Simulation summary

## GaAl₂N₃ [P3m1]
PBE results
remark: doubtful
hole effective mass mh* harmonically averaged over directions: 0.556 m₀

## zinc-blende GaAs [F-43m], +4.5% biaxial strain in the (001) plane
Tersoff (force field) results
volume: 23.7 Å^3/atom
measured: unstrained GaAs (F-43m): volume = 22.59 Å³/atom (diffraction)

## WSTe [F4̄3m]
LDA results
mean density of states in a window of roughly ±0.4 eV centred on EF: 0.621 states/eV per atom

## gallium(III) selenide [R3̄c]
PBEsol results
bulk modulus K: 74 GPa
measured: Ga2Se3 (Cc): bulk modulus = 51 GPa (powder, high-pressure X-ray diffraction)

## fluorite-type scandium dihydride [Fm3̄m]
PBEsol results
crystal density: 2.956 g/cm^3
average nearest-neighbor distance ⟨dNN⟩: 2.046 angstrom
a: 4.726 angstrom
Sc-site bond length averaged over the 8 nearest neighbours: 2.046 angstrom
measured: density = 2.851 g/cm³ (X-ray), a = 4.784 Å (fluorite, 298 K)

## titanium aluminide [Pnma]
r2SCAN results
formation enthalpy: -0.43 eV per atom
measured: TiAl (P4/mmm): formation enthalpy = -72.7 kJ/mol

## TiCd [P4/nmm], (001)-plane biaxial strain: +2%
PET-MAD-S 1.6 (machine-learned potential) results
strain energy: 4.173 meV/atom
average of the two in-plane principal stresses (tension taken as positive): 1.509 GPa

## ordered Rb₀.₅K₀.₅H [P4/mmm]
HSE06@PBE results
calculated bandgap energy: 3.82 eV